Calculations on CuNiSi₂ (space group Pmmn) with PET-MAD, harmonic, on a structure that the potential relaxed and DFT didn't yield a frequency of the softest zone-centre optic mode with a machine-learning interatomic potential (negative when imaginary) of -11 cm-1, a maximum phonon frequency at Γ from a machine-learned interatomic potential (no NAC) of 410 cm-1, a lowest phonon frequency at cell-doubling wavevectors from a machine-learning potential (negative if imaginary) of -25 cm-1, a frequency of the most unstable phonon mode with a machine-learned interatomic potential (negative, or 0 if all modes are stable) of -25 cm-1 and an upper limit of the phonon spectrum predicted by an ML potential of 422 cm-1.
With PET-MAD, harmonic, on a structure that the potential relaxed and DFT didn't, we obtain for Sr₄SiSe₂ (space group I4̄2d) a frequency of the softest zone-centre optic mode with a machine-learning interatomic potential (negative when imaginary) of 48 cm-1, a maximum phonon frequency at Γ from a machine-learned interatomic potential (no NAC) of 251 cm-1, a lowest phonon frequency at cell-doubling wavevectors from a machine-learning potential (negative if imaginary) of 41 cm-1, a frequency of the most unstable phonon mode with a machine-learned interatomic potential (negative, or 0 if all modes are stable) of 0 cm-1, an upper limit of the phonon spectrum predicted by an ML potential of 265 cm-1 and an average phonon frequency from a machine-learning interatomic potential of 118 cm-1.
With PET-MAD, harmonic, on a structure that the potential relaxed and DFT didn't, we obtain for Nb2OTe2 (space group P21/m) a frequency of the softest zone-centre optic mode with a machine-learning interatomic potential (negative when imaginary) of 15 cm-1, a maximum phonon frequency at Γ from a machine-learned interatomic potential (no NAC) of 811 cm-1, a lowest phonon frequency at cell-doubling wavevectors from a machine-learning potential (negative if imaginary) of 7 cm-1, a frequency of the most unstable phonon mode with a machine-learned interatomic potential (negative, or 0 if all modes are stable) of 0 cm-1, an upper limit of the phonon spectrum predicted by an ML potential of 811 cm-1 and an average phonon frequency from a machine-learning interatomic potential of 205 cm-1.
Calculations on Ir2WO7 (space group P21) with PET-OMat, harmonic, on a structure that the potential relaxed and DFT didn't yield a frequency of the softest zone-centre optic mode with a machine-learning interatomic potential (negative when imaginary) of 25 cm-1, a maximum phonon frequency at Γ from a machine-learned interatomic potential (no NAC) of 988 cm-1, a lowest phonon frequency at cell-doubling wavevectors from a machine-learning potential (negative if imaginary) of 11 cm-1, a frequency of the most unstable phonon mode with a machine-learned interatomic potential (negative, or 0 if all modes are stable) of 0 cm-1, an upper limit of the phonon spectrum predicted by an ML potential of 1017 cm-1 and an average phonon frequency from a machine-learning interatomic potential of 399 cm-1.
With PET-MAD, harmonic, on a structure that the potential relaxed and DFT didn't, we obtain for PdIr₂Ge (space group Cm) a frequency of the softest zone-centre optic mode with a machine-learning interatomic potential (negative when imaginary) of 10 cm-1, a maximum phonon frequency at Γ from a machine-learned interatomic potential (no NAC) of 284 cm-1, a lowest phonon frequency at cell-doubling wavevectors from a machine-learning potential (negative if imaginary) of 4 cm-1, a frequency of the most unstable phonon mode with a machine-learned interatomic potential (negative, or 0 if all modes are stable) of 0 cm-1, an upper limit of the phonon spectrum predicted by an ML potential of 284 cm-1 and an average phonon frequency from a machine-learning interatomic potential of 137 cm-1.
With PET-MAD, harmonic, on a structure that the potential relaxed and DFT didn't, we obtain for TiCuSbS₄ (space group Pnma) a frequency of the softest zone-centre optic mode with a machine-learning interatomic potential (negative when imaginary) of 37 cm-1, a maximum phonon frequency at Γ from a machine-learned interatomic potential (no NAC) of 371 cm-1, a lowest phonon frequency at cell-doubling wavevectors from a machine-learning potential (negative if imaginary) of 27 cm-1 and an upper limit of the phonon spectrum predicted by an ML potential of 371 cm-1.
With PET-OMat, harmonic, on a structure that the potential relaxed and DFT didn't, we obtain for Ge₃MoO₆ (space group R3̄) a frequency of the softest zone-centre optic mode with a machine-learning interatomic potential (negative when imaginary) of -65 cm-1, a maximum phonon frequency at Γ from a machine-learned interatomic potential (no NAC) of 884 cm-1, a lowest phonon frequency at cell-doubling wavevectors from a machine-learning potential (negative if imaginary) of -63 cm-1, a frequency of the most unstable phonon mode with a machine-learned interatomic potential (negative, or 0 if all modes are stable) of -65 cm-1 and an upper limit of the phonon spectrum predicted by an ML potential of 897 cm-1.
With PET-MAD, harmonic, on a structure that the potential relaxed and DFT didn't, we obtain for Zr2GeO6 (space group C2/c) a frequency of the softest zone-centre optic mode with a machine-learning interatomic potential (negative when imaginary) of 96 cm-1, a maximum phonon frequency at Γ from a machine-learned interatomic potential (no NAC) of 789 cm-1, a lowest phonon frequency at cell-doubling wavevectors from a machine-learning potential (negative if imaginary) of 63 cm-1, a frequency of the most unstable phonon mode with a machine-learned interatomic potential (negative, or 0 if all modes are stable) of 0 cm-1, an upper limit of the phonon spectrum predicted by an ML potential of 850 cm-1 and an average phonon frequency from a machine-learning interatomic potential of 397 cm-1.
With PET-OMat, harmonic, on a structure that the potential relaxed and DFT didn't, we obtain for ScFe (space group R-3m) a frequency of the softest zone-centre optic mode with a machine-learning interatomic potential (negative when imaginary) of 17 cm-1, a maximum phonon frequency at Γ from a machine-learned interatomic potential (no NAC) of 326 cm-1, a lowest phonon frequency at cell-doubling wavevectors from a machine-learning potential (negative if imaginary) of 7 cm-1 and an upper limit of the phonon spectrum predicted by an ML potential of 326 cm-1.
Calculations on CoGe₇ (space group P3̄m1) with PET-MAD, harmonic, on a structure that the potential relaxed and DFT didn't yield a frequency of the softest zone-centre optic mode with a machine-learning interatomic potential (negative when imaginary) of 6 cm-1, a maximum phonon frequency at Γ from a machine-learned interatomic potential (no NAC) of 291 cm-1, a lowest phonon frequency at cell-doubling wavevectors from a machine-learning potential (negative if imaginary) of 3 cm-1, a frequency of the most unstable phonon mode with a machine-learned interatomic potential (negative, or 0 if all modes are stable) of 0 cm-1, an upper limit of the phonon spectrum predicted by an ML potential of 291 cm-1 and an average phonon frequency from a machine-learning interatomic potential of 176 cm-1.
With PET-MAD, harmonic, on a structure that the potential relaxed and DFT didn't, we obtain for Ta₃N₂ (space group I4/mmm) a frequency of the softest zone-centre optic mode with a machine-learning interatomic potential (negative when imaginary) of 110 cm-1, a maximum phonon frequency at Γ from a machine-learned interatomic potential (no NAC) of 609 cm-1, a lowest phonon frequency at cell-doubling wavevectors from a machine-learning potential (negative if imaginary) of 63 cm-1, a frequency of the most unstable phonon mode with a machine-learned interatomic potential (negative, or 0 if all modes are stable) of 0 cm-1, an upper limit of the phonon spectrum predicted by an ML potential of 630 cm-1 and an average phonon frequency from a machine-learning interatomic potential of 300 cm-1.
With PET-MAD, harmonic, on a structure that the potential relaxed and DFT didn't, we obtain for Sr₃O₆S (space group P1̄) a frequency of the softest zone-centre optic mode with a machine-learning interatomic potential (negative when imaginary) of 9 cm-1, a maximum phonon frequency at Γ from a machine-learned interatomic potential (no NAC) of 1222 cm-1, a lowest phonon frequency at cell-doubling wavevectors from a machine-learning potential (negative if imaginary) of 1 cm-1, a frequency of the most unstable phonon mode with a machine-learned interatomic potential (negative, or 0 if all modes are stable) of 0 cm-1, an upper limit of the phonon spectrum predicted by an ML potential of 1222 cm-1 and an average phonon frequency from a machine-learning interatomic potential of 360 cm-1.
Calculations on Cr₂SiOSe₄ (space group R3m) with PET-OMat, harmonic, on a structure that the potential relaxed and DFT didn't yield a frequency of the softest zone-centre optic mode with a machine-learning interatomic potential (negative when imaginary) of 11 cm-1, a maximum phonon frequency at Γ from a machine-learned interatomic potential (no NAC) of 1167 cm-1, a lowest phonon frequency at cell-doubling wavevectors from a machine-learning potential (negative if imaginary) of 5 cm-1, a frequency of the most unstable phonon mode with a machine-learned interatomic potential (negative, or 0 if all modes are stable) of 0 cm-1, an upper limit of the phonon spectrum predicted by an ML potential of 1167 cm-1 and an average phonon frequency from a machine-learning interatomic potential of 241 cm-1.
With PET-MAD, harmonic, on a structure that the potential relaxed and DFT didn't, we obtain for ScTiPt2 (space group P21/m) a frequency of the softest zone-centre optic mode with a machine-learning interatomic potential (negative when imaginary) of 72 cm-1, a maximum phonon frequency at Γ from a machine-learned interatomic potential (no NAC) of 280 cm-1, a lowest phonon frequency at cell-doubling wavevectors from a machine-learning potential (negative if imaginary) of 46 cm-1, a frequency of the most unstable phonon mode with a machine-learned interatomic potential (negative, or 0 if all modes are stable) of 0 cm-1, an upper limit of the phonon spectrum predicted by an ML potential of 282 cm-1 and an average phonon frequency from a machine-learning interatomic potential of 154 cm-1.
Calculations on SrHf2CoP4 (space group C2/m) with PET-OMat, harmonic, on a structure that the potential relaxed and DFT didn't yield a frequency of the softest zone-centre optic mode with a machine-learning interatomic potential (negative when imaginary) of 38 cm-1, a maximum phonon frequency at Γ from a machine-learned interatomic potential (no NAC) of 403 cm-1, a lowest phonon frequency at cell-doubling wavevectors from a machine-learning potential (negative if imaginary) of 22 cm-1, a frequency of the most unstable phonon mode with a machine-learned interatomic potential (negative, or 0 if all modes are stable) of 0 cm-1, an upper limit of the phonon spectrum predicted by an ML potential of 406 cm-1 and an average phonon frequency from a machine-learning interatomic potential of 206 cm-1.
Calculations on IrCoTi₄ (space group Cmmm) with PET-OMat, harmonic, on a structure that the potential relaxed and DFT didn't yield a frequency of the softest zone-centre optic mode with a machine-learning interatomic potential (negative when imaginary) of 133 cm-1, a maximum phonon frequency at Γ from a machine-learned interatomic potential (no NAC) of 341 cm-1, a lowest phonon frequency at cell-doubling wavevectors from a machine-learning potential (negative if imaginary) of 86 cm-1, a frequency of the most unstable phonon mode with a machine-learned interatomic potential (negative, or 0 if all modes are stable) of 0 cm-1, an upper limit of the phonon spectrum predicted by an ML potential of 341 cm-1 and an average phonon frequency from a machine-learning interatomic potential of 199 cm-1.
With PET-MAD, harmonic, on a structure that the potential relaxed and DFT didn't, we obtain for RhOSe (space group Pnma) a frequency of the softest zone-centre optic mode with a machine-learning interatomic potential (negative when imaginary) of 38 cm-1, a maximum phonon frequency at Γ from a machine-learned interatomic potential (no NAC) of 567 cm-1, a lowest phonon frequency at cell-doubling wavevectors from a machine-learning potential (negative if imaginary) of 22 cm-1, a frequency of the most unstable phonon mode with a machine-learned interatomic potential (negative, or 0 if all modes are stable) of 0 cm-1, an upper limit of the phonon spectrum predicted by an ML potential of 567 cm-1 and an average phonon frequency from a machine-learning interatomic potential of 277 cm-1.
With a learned potential, harmonic, on a structure that the potential relaxed and DFT didn't, we obtain for Ni₂Bi₂O₇ (space group Fd3̄m) a frequency of the softest zone-centre optic mode with a machine-learning interatomic potential (negative when imaginary) of -83 cm-1, a maximum phonon frequency at Γ from a machine-learned interatomic potential (no NAC) of 553 cm-1, a lowest phonon frequency at cell-doubling wavevectors from a machine-learning potential (negative if imaginary) of -49 cm-1, a frequency of the most unstable phonon mode with a machine-learned interatomic potential (negative, or 0 if all modes are stable) of -83 cm-1 and an upper limit of the phonon spectrum predicted by an ML potential of 568 cm-1.
Calculations on Sn₃AlAg₂Ge₃ (space group P3̄m1) with PET-MAD, harmonic, on a structure that the potential relaxed and DFT didn't yield a frequency of the softest zone-centre optic mode with a machine-learning interatomic potential (negative when imaginary) of 6 cm-1, a maximum phonon frequency at Γ from a machine-learned interatomic potential (no NAC) of 262 cm-1, a lowest phonon frequency at cell-doubling wavevectors from a machine-learning potential (negative if imaginary) of -38 cm-1, a frequency of the most unstable phonon mode with a machine-learned interatomic potential (negative, or 0 if all modes are stable) of -38 cm-1 and an upper limit of the phonon spectrum predicted by an ML potential of 303 cm-1.
Calculations on HfY₂Si (space group Pbcm) with PET-OMat, harmonic, on a structure that the potential relaxed and DFT didn't yield a frequency of the softest zone-centre optic mode with a machine-learning interatomic potential (negative when imaginary) of 13 cm-1, a maximum phonon frequency at Γ from a machine-learned interatomic potential (no NAC) of 268 cm-1, a lowest phonon frequency at cell-doubling wavevectors from a machine-learning potential (negative if imaginary) of 6 cm-1, a frequency of the most unstable phonon mode with a machine-learned interatomic potential (negative, or 0 if all modes are stable) of 0 cm-1, an upper limit of the phonon spectrum predicted by an ML potential of 269 cm-1 and an average phonon frequency from a machine-learning interatomic potential of 142 cm-1.
With PET-MAD, harmonic, on a structure that the potential relaxed and DFT didn't, we obtain for Sr2TaP2 (space group Pmmn) a frequency of the softest zone-centre optic mode with a machine-learning interatomic potential (negative when imaginary) of 38 cm-1, a maximum phonon frequency at Γ from a machine-learned interatomic potential (no NAC) of 310 cm-1, a lowest phonon frequency at cell-doubling wavevectors from a machine-learning potential (negative if imaginary) of 19 cm-1, a frequency of the most unstable phonon mode with a machine-learned interatomic potential (negative, or 0 if all modes are stable) of 0 cm-1, an upper limit of the phonon spectrum predicted by an ML potential of 312 cm-1 and an average phonon frequency from a machine-learning interatomic potential of 165 cm-1.
With PET-MAD, harmonic, on a structure that the potential relaxed and DFT didn't, we obtain for SrO2 (space group I4/mmm) a frequency of the softest zone-centre optic mode with a machine-learning interatomic potential (negative when imaginary) of 133 cm-1, a maximum phonon frequency at Γ from a machine-learned interatomic potential (no NAC) of 903 cm-1, a lowest phonon frequency at cell-doubling wavevectors from a machine-learning potential (negative if imaginary) of 47 cm-1, a frequency of the most unstable phonon mode with a machine-learned interatomic potential (negative, or 0 if all modes are stable) of 0 cm-1, an upper limit of the phonon spectrum predicted by an ML potential of 910 cm-1 and an average phonon frequency from a machine-learning interatomic potential of 263 cm-1. In the lab, it shows a highest zone-centre phonon of 865 cm⁻¹ (powder, Raman).
Calculations on ZrSc₂O₅ (space group Cmcm) with PET-MAD, harmonic, on a structure that the potential relaxed and DFT didn't yield a frequency of the softest zone-centre optic mode with a machine-learning interatomic potential (negative when imaginary) of 114 cm-1, a maximum phonon frequency at Γ from a machine-learned interatomic potential (no NAC) of 730 cm-1, a lowest phonon frequency at cell-doubling wavevectors from a machine-learning potential (negative if imaginary) of 57 cm-1, a frequency of the most unstable phonon mode with a machine-learned interatomic potential (negative, or 0 if all modes are stable) of 0 cm-1, an upper limit of the phonon spectrum predicted by an ML potential of 799 cm-1 and an average phonon frequency from a machine-learning interatomic potential of 366 cm-1.
Calculations on IrCu₂Sr₂O₅ (space group Cmce) with PET-OMat, harmonic, on a structure that the potential relaxed and DFT didn't yield a frequency of the softest zone-centre optic mode with a machine-learning interatomic potential (negative when imaginary) of -43 cm-1, a maximum phonon frequency at Γ from a machine-learned interatomic potential (no NAC) of 677 cm-1, a lowest phonon frequency at cell-doubling wavevectors from a machine-learning potential (negative if imaginary) of -42 cm-1 and an upper limit of the phonon spectrum predicted by an ML potential of 677 cm-1.
Calculations on Ga₂Nb₃LaB₄ (space group P2/c) with PET-MAD, harmonic, on a structure that the potential relaxed and DFT didn't yield a frequency of the softest zone-centre optic mode with a machine-learning interatomic potential (negative when imaginary) of -58 cm-1, a maximum phonon frequency at Γ from a machine-learned interatomic potential (no NAC) of 751 cm-1, a lowest phonon frequency at cell-doubling wavevectors from a machine-learning potential (negative if imaginary) of -58 cm-1, a frequency of the most unstable phonon mode with a machine-learned interatomic potential (negative, or 0 if all modes are stable) of -58 cm-1 and an upper limit of the phonon spectrum predicted by an ML potential of 762 cm-1.
Calculations on IrGa₂O₅ (space group C2/m) with PET-MAD, harmonic, on a structure that the potential relaxed and DFT didn't yield a frequency of the softest zone-centre optic mode with a machine-learning interatomic potential (negative when imaginary) of 18 cm-1, a maximum phonon frequency at Γ from a machine-learned interatomic potential (no NAC) of 843 cm-1, a lowest phonon frequency at cell-doubling wavevectors from a machine-learning potential (negative if imaginary) of 9 cm-1, a frequency of the most unstable phonon mode with a machine-learned interatomic potential (negative, or 0 if all modes are stable) of 0 cm-1, an upper limit of the phonon spectrum predicted by an ML potential of 851 cm-1 and an average phonon frequency from a machine-learning interatomic potential of 396 cm-1.
With PET-OMat, harmonic, on a structure that the potential relaxed and DFT didn't, we obtain for ZrRu2O5 (space group Pmn21) a frequency of the softest zone-centre optic mode with a machine-learning interatomic potential (negative when imaginary) of 20 cm-1, a maximum phonon frequency at Γ from a machine-learned interatomic potential (no NAC) of 767 cm-1, a lowest phonon frequency at cell-doubling wavevectors from a machine-learning potential (negative if imaginary) of -34 cm-1, a frequency of the most unstable phonon mode with a machine-learned interatomic potential (negative, or 0 if all modes are stable) of -45 cm-1 and an upper limit of the phonon spectrum predicted by an ML potential of 783 cm-1.
With PET-OMat, harmonic, on a structure that the potential relaxed and DFT didn't, we obtain for Cr₂InBS₆ (space group Pnma) a frequency of the softest zone-centre optic mode with a machine-learning interatomic potential (negative when imaginary) of 64 cm-1, a maximum phonon frequency at Γ from a machine-learned interatomic potential (no NAC) of 678 cm-1, a lowest phonon frequency at cell-doubling wavevectors from a machine-learning potential (negative if imaginary) of 38 cm-1, a frequency of the most unstable phonon mode with a machine-learned interatomic potential (negative, or 0 if all modes are stable) of 0 cm-1, an upper limit of the phonon spectrum predicted by an ML potential of 685 cm-1 and an average phonon frequency from a machine-learning interatomic potential of 268 cm-1.
With PET-MAD, harmonic, on a structure that the potential relaxed and DFT didn't, we obtain for Cu2Hg2SiSe5 (space group P-4) a frequency of the softest zone-centre optic mode with a machine-learning interatomic potential (negative when imaginary) of 10 cm-1, a maximum phonon frequency at Γ from a machine-learned interatomic potential (no NAC) of 394 cm-1, a lowest phonon frequency at cell-doubling wavevectors from a machine-learning potential (negative if imaginary) of 6 cm-1, a frequency of the most unstable phonon mode with a machine-learned interatomic potential (negative, or 0 if all modes are stable) of 0 cm-1, an upper limit of the phonon spectrum predicted by an ML potential of 403 cm-1 and an average phonon frequency from a machine-learning interatomic potential of 144 cm-1.
With PET-MAD, harmonic, on a structure that the potential relaxed and DFT didn't, we obtain for Ti₂Si₅ (space group Pmmn) a frequency of the softest zone-centre optic mode with a machine-learning interatomic potential (negative when imaginary) of 39 cm-1, a maximum phonon frequency at Γ from a machine-learned interatomic potential (no NAC) of 455 cm-1, a lowest phonon frequency at cell-doubling wavevectors from a machine-learning potential (negative if imaginary) of -15 cm-1, a frequency of the most unstable phonon mode with a machine-learned interatomic potential (negative, or 0 if all modes are stable) of -15 cm-1 and an upper limit of the phonon spectrum predicted by an ML potential of 460 cm-1.
Calculations on Cu₄NiP₂ (space group Cmcm) with PET-MAD, harmonic, on a structure that the potential relaxed and DFT didn't yield a frequency of the softest zone-centre optic mode with a machine-learning interatomic potential (negative when imaginary) of 16 cm-1, a maximum phonon frequency at Γ from a machine-learned interatomic potential (no NAC) of 354 cm-1, a lowest phonon frequency at cell-doubling wavevectors from a machine-learning potential (negative if imaginary) of 8 cm-1, a frequency of the most unstable phonon mode with a machine-learned interatomic potential (negative, or 0 if all modes are stable) of 0 cm-1, an upper limit of the phonon spectrum predicted by an ML potential of 354 cm-1 and an average phonon frequency from a machine-learning interatomic potential of 188 cm-1.
Calculations on ZnHg₂O₃ (space group Pc) with PET-MAD, harmonic, on a structure that the potential relaxed and DFT didn't yield a frequency of the softest zone-centre optic mode with a machine-learning interatomic potential (negative when imaginary) of 9 cm-1, a maximum phonon frequency at Γ from a machine-learned interatomic potential (no NAC) of 632 cm-1, a lowest phonon frequency at cell-doubling wavevectors from a machine-learning potential (negative if imaginary) of 4 cm-1, a frequency of the most unstable phonon mode with a machine-learned interatomic potential (negative, or 0 if all modes are stable) of 0 cm-1, an upper limit of the phonon spectrum predicted by an ML potential of 632 cm-1 and an average phonon frequency from a machine-learning interatomic potential of 259 cm-1.